First-principles data

Calculations on tetragonal In2Au4YLa5 (space group I4mm, no. 107) with r2SCAN (remark: without LO-TO splitting) yield a top zone-centre optical mode of 142 1/cm.
With PET-MAD-S 1.6 (machine-learned potential), we obtain for CaAuAgSiGe (space group C2221) a formation energy per atom of -0.4 eV/atom.
Calculations on Ta2S5 (space group C2/m) with PBEsol yield a density of states N(E) averaged over approximately E_F ± 0.2 eV of 0.046 states/eV per atom, an arithmetic mean of the Voigt and Reuss shear moduli of 15.05 GPa, a Hill-averaged Young's modulus of 39.39 GPa, a VRH Poisson's ratio of 0.308, a polycrystalline longitudinal sound velocity of 3.577 km s⁻¹ and an aggregate shear-wave velocity V_S of 1.883 km s⁻¹.
Calculations on orthorhombic GaInLu2N4 (space group Amm2, no. 38) with HSE06 yield a formation energy per atom of -0.8 eV/atom.
Calculations on cubic MgSr7Si4 (space group P-43m, no. 215) with PBEsol+D3(BJ) (remark: doubtful: it includes the strain energy of another functional's geometry) yield a formation energy per atom of -0.4 eV/atom.
Calculations on rhombohedral RhAg2CsF6 (space group R-3, no. 148) with PET-MAD-S 1.6+D3(BJ) (machine-learned potential) yield a K_0 of 40 GPa.
Calculations on cubic Co4YMg (space group F-43m, no. 216) with BEEF-vdW (remark: without LO-TO splitting) yield a top zone-centre optical mode of 278 1/cm.
With PBEsol on HSE06 bands + SOC, we obtain for cubic PtHfSi (space group F-43m, no. 216) (uniaxial strain ε = -2% along [001]) a direction-averaged μ_e at 300 K of 56.95 cm²/Vs, a longitudinal electron mobility (parallel to stress, 300 K) of 41.47 cm²/Vs, an average electron mobility perpendicular to the stress at 300 K of 64.69 cm²/Vs, an orientation-averaged mobility of holes at 300 K of 181.8 cm²/Vs, a hole mobility parallel to the applied stress at 300 K of 200.5 cm²/Vs and a 300 K mobility of holes averaged over directions perpendicular to the stress of 172.4 cm²/Vs.
Calculations on trigonal Cd4SeTe3 (space group P3m1, no. 156) with evGW@r2SCAN yield a calculated E_g of 1.4 eV.
Calculations on tetragonal Fe2Pb2OS2F2 (space group I4/mmm, no. 139) (biaxially strained by -2% in the (001) plane) with BEEF-vdW yield a net magnetic moment μ of 0.9 μB/atom.
Calculations on paramelaconite (Cu4O3) with HSE06 yield a maximum site-projected spin moment of 0.726 μB. In the lab, it shows an ordered moment of 0.46 μB (for Cu, on Cu²⁺, the only magnetic site, by neutron diffraction, on a natural single crystal).
With r2SCAN, we obtain for cubic In4P3Sb (space group P-43m, no. 215) a formation energy per atom of -0.3 eV/atom.